DFT results

- CoPtFe (P3m1): EAM (force field) (remark: without LO-TO splitting) maximum zone-center phonon frequency (no LO-TO splitting) 274 cm^-1
- TaNbAl6 (C2/m): MACE-MPA-0 (machine-learned potential) (remark: without LO-TO splitting) maximum zone-center phonon frequency (no LO-TO splitting) 371 cm^-1
- RbSe4I (F-43m): RPBE (remark: without LO-TO splitting) maximum zone-center phonon frequency (no LO-TO splitting) 172 cm^-1
- zinc-blende GaSb (F-43m), +1% axial strain in the [111] direction: PBE (remark: without LO-TO splitting) maximum zone-center phonon frequency (no LO-TO splitting) 211 cm^-1 [observed: unstrained GaSb (zinc blende, F-43m): highest zone-centre phonon 225.6 cm⁻¹ (Raman scattering)]
- W3Mo5N8 (P-3m1): PET-OMAD-S (machine-learned potential) (remark: doubtful: the cells may differ in a second way, such as a distortion that only some of them made, so their differences needn't come from the stated change; without LO-TO splitting) maximum zone-center phonon frequency (no LO-TO splitting) 628 cm^-1
- CdI2-type SnSe2, shear strain of +4.5% between the [1-100] and [11-20] directions: MACE-MPA-0+D3(BJ) (machine-learned potential) (remark: without LO-TO splitting) maximum zone-center phonon frequency (no LO-TO splitting) 214 cm^-1
- HfSiC2 (P3m1): SevenNet-0 (machine-learned potential) (remark: without LO-TO splitting) maximum zone-center phonon frequency (no LO-TO splitting) 825 cm^-1
- InGaSe2, sheet, +1.2% biaxial strain in its plane: PBEsol (remark: without LO-TO splitting) maximum zone-center phonon frequency (no LO-TO splitting) 262 cm^-1